Simulation summary

r2SCAN meta-GGA predicts that the point defect Cd_In in indium antimonide (InSb) (1 out of 16) has a lattice constant a of 6.546 Å, a mean distance from the doped site to its 4 nearest neighbours of 2.807 Å and a change in volume per atom of -0.643 %. DFT (PBE) predicts that the point defect Hf_Mn in manganese niobium oxide MnNbO₄ [Cmmm] (1 out of 4) (remark: not the ground state) has a lattice constant a of 6.616 Å, a lattice constant b of 6.979 Å, a lattice constant c of 3.057 Å, a mean distance from the doped site to its 4 nearest neighbours of 2.066 Å and a change in volume per atom of 1.072 %. DFT (PBE) gives Ti3IrSi4 [Pmc21] a lattice constant a of 3.798 Å, a lattice constant b of 9.768 Å and a lattice constant c of 6.275 Å. DFT (PBEsol) predicts that rock-salt YBi [Fm-3m] has a lattice constant a of 6.238 Å. As measured, it has a = 6.261 Å. DFT (PBEsol) gives NaLiCu2Se2 [P4mm] a lattice constant a of 3.924 Å and a lattice constant c of 6.749 Å. DFT (PBEsol) gives a (10-10) film of platinum ditelluride (PtTe₂) (with a thickness of about 14 Å) a lattice constant a of 4.037 Å, a lattice constant b of 5.121 Å, a mean distance to the nearest neighbour of 2.651 Å and a height between the outermost atoms of 12.55 Å. r2SCAN meta-GGA gives the point defect Pb_Sn in NiAs-type AuSn (1 out of 16) a lattice constant a of 4.371 Å, a lattice constant c of 5.601 Å, a mean distance from the doped site to its 6 nearest neighbours of 2.976 Å and a change in volume per atom of 0.564 %. r2SCAN meta-GGA gives Bi substituting for Te (site 3 of 5) in Sn2Sb2Te5 [Cm] (1 in 20) (remark: doubtful: the cells may differ in a second way, such as a distortion that only some of them made, so their differences needn't come from the stated change) a lattice constant a of 13.91 Å, a lattice constant b of 6.240 Å, a lattice constant c of 9.842 Å and a change in volume per atom of 0.269 %.